DFT results

Formula  Symmetry  System  experiment  Theory  Remark  Result
orthorhombic Cu₂GeS₃ (copper germanium sulfide)  Cmc2₁, no. 36  -  Cu2GeS3 (Cc): formation enthalpy = -214 kJ/mol (by electromotive force measurements)  DFT-r2SCAN  -  formation energy -0.42 eV per atom
tetragonal intermetallic PtCoCu₂Al₄  I4/mmm, no. 139  -  -  DFT-r2SCAN  -  density 7.872 g/cm³; mean distance to the nearest neighbour 2.559 Å; lattice constant a 5.964 Å; lattice constant c 5.800 Å; mean distance from Cu to its 8 nearest neighbours 2.559 Å; mean distance from Co to its 8 nearest neighbours 2.559 Å
(110)-oriented tetragonal intermetallic Sc₄ZrNi₅ surface  P4/mmm, no. 123  4.4 Å slab  -  DFT-PBEsol  -  surface energy 1.37 J/m²
Ni3Ti-type Pt₃Ti  -  substitutional silver on the titanium site (site 1 of 2), site fraction 1/8  -  DFT-HSE06  doubtful: it includes the strain energy of another functional's geometry  substitution energy 4.63 eV
tetragonal magnesium silver titanium sulfide MgAg₂TiS₄  I4̄, no. 82  substitutional bromine on the sulfur site, site fraction 1/16  -  DFT (LDA)  doubtful: the moment doesn't fit the electron count, so bands are partly filled on this k-mesh  net spin moment of the cell 0.861 μB; largest spin moment on one atom 0.577 μB
monoclinic InBi₂S₄Cl  C2/m, no. 12  substitutional silicon on the bismuth site, site fraction 1/6  -  DFT-PBEsol  doubtful: it relaxed to a cell whose proportions differ from the given one's by over 8%  calculated widest gap near the Fermi level 0.308 eV; calculated gap between filled and empty levels 0.156 eV
WMoSe4  R3m  neutral Se-on-Mo antisite, 24-atom cell  -  PBEsol+DMFT  -  largest lasting moment of a d shell in the paramagnet 0.327 μB; largest instantaneous moment of a d shell 1.787 μB
HfPd8Al2  Immm  (001) surface, 12.2 Å film  -  DFT-r2SCAN  -  mean distance to the nearest neighbour 2.568 Å; distance between the film's outermost nuclei 10.18 Å; shortest distance between two atoms 2.486 Å
WMoSi2  P4mm  (110) surface, 6.7 Å film  -  HSEsol  doubtful: it includes the strain energy of another functional's geometry  surface energy 2.62 J/m²
(110)-oriented tetragonal intermetallic Mg₂PtSn surface  P4/mmm, no. 123  4.4 Å slab  -  DFT (LDA)  doubtful  density of states within about 0.2 eV of the Fermi level 0.323 states/eV per atom
La2AsSe  C2/c  -  -  DFT-PBEsol  -  volume 27.9 Å³ per atom
monoclinic cesium potassium indium iodide CsKIn₂I₄  P2/m, no. 10  neutral cesium antisite on the potassium site, 32 atoms per supercell, pure elements as reference  -  SevenNet-l3i5 (machine-learned potential)  -  formation energy -0.18 eV